{"formula": "ordered BaHf0.5Zr0.5O3", "sg": "P4/mmm", "xc": "PET-MAD-S 1.6 (machine-learned potential)", "volume [A^3/atom]": 14.7}
{"formula": "In3AlGa2Zn3O12", "sg": "Cm", "xc": "MACE-MPA-0 (machine-learned potential)", "volume [A^3/atom]": 12.0}
{"formula": "TaNb5P6", "sg": "Imm2", "xc": "PET-MAD-S 1.6 (machine-learned potential)", "lowest optical phonon frequency at Γ (imaginary shown as negative) [1/cm]": 120.1}
{"formula": "fcc calcium metal", "sg": "Fm-3m", "case": "(110) surface plane, 5.9 Å film", "xc": "PBE", "mean nearest-neighbor separation [Å]": 3.770, "geometric slab thickness excluding atomic radii [Å]": 3.723, "shortest interatomic distance d_min [Å]": 3.723}
{"formula": "β-gallium monoselenide", "sg": "P6_3/mmc", "case": "two-dimensional crystal, 3 layers", "experiment": "bulk GaSe (P63/mmc): smallest direct gap = 1.97 eV (powder, diffuse reflectance)", "xc": "HSE06@PBE", "calculated lowest direct bandgap [eV]": 2.027}
{"formula": "3R-indium(II) selenide", "case": "two-dimensional crystal, 1 layer", "experiment": "InSe (R3m): band gap = 1.48 eV (nanostructure, 5 layers, 300 K, Photoluminescence)", "xc": "PBE+D3", "calculated energy gap [eV]": 1.62}
{"formula": "BN", "case": "Si substituting for B in a sheet, 25% Si", "xc": "PBEsol", "remark": "doubtful", "calculated largest gap near EF [eV]": 1.144}
{"formula": "TiTaGe2Si2", "sg": "F222", "xc": "PBEsol", "lattice parameter along the a axis [Å]": 4.889, "cell length b [Å]": 8.431, "unit-cell parameter c [Å]": 8.669, "crystal density [g/cm3]": 7.997, "mean nearest-neighbor separation [Å]": 2.572, "shortest interatomic distance d_min [Å]": 2.557}
{"formula": "beta-iron monoboride", "sg": "Pnma", "experiment": "saturation moment per atom = 0.56 μB (FeB type, bulk magnetic measurements)", "xc": "BLYP", "magnetic moment per atom [Bohr magnetons per atom]": 0.61}
{"formula": "ordered Sn0.5Ge0.5Se0.5Te0.5", "sg": "Amm2", "xc": "PBEsol", "lattice parameter along the a axis [Å]": 5.930, "cell length b [Å]": 5.956, "unit-cell parameter c [Å]": 17.92, "crystal density [g/cm3]": 6.265, "mean nearest-neighbor separation [Å]": 2.806, "mean bond length at the Te site for 6-fold coordination [Å]": 2.995}
{"formula": "rutile ZnF2", "sg": "P42/mnm", "case": "(110) surface, 13.3 Å film", "xc": "WC", "surface energy γ [J m⁻²]": 0.54}
{"formula": "NiCuAl", "sg": "P3m1", "case": "Pt substituting for Ni, 1 in 9", "xc": "PBEsol", "D(E) averaged from about 0.4 eV below to about 0.4 eV above EF [states/eV per atom]": 0.586}
{"formula": "Al2NP", "sg": "R-3m", "xc": "PBEsol", "D(E) averaged from about 0.2 eV below to about 0.2 eV above EF [states/eV per atom]": 0.207, "avg. Fermi velocity vF [10⁵ m/s]": 8.322, "G_VRH [GPa]": 55.39, "Young's modulus E in the Hill approximation [GPa]": 148.0, "second-order elastic constant C11 [GPa]": 197.1, "second-order elastic constant C12 [GPa]": 122.3}
{"formula": "InSb3Se2Te4", "sg": "Pm", "case": "two-dimensional crystal, 2 layers", "xc": "r2SCAN+D4", "remark": "doubtful", "ionization potential [eV]": 4.57}
{"formula": "CsCl-type TiOs", "case": "Pt-for-Os substitution, 1 in 16", "xc": "PBE", "remark": "doubtful: it includes the strain energy of another functional's geometry", "energy of substitution [eV]": 0.12}
{"formula": "orthorhombic ruthenium diboride", "case": "neutral C at an interstitial site, 24-atom cell, B-rich", "xc": "PBEsol", "E_form [eV]": 5.16}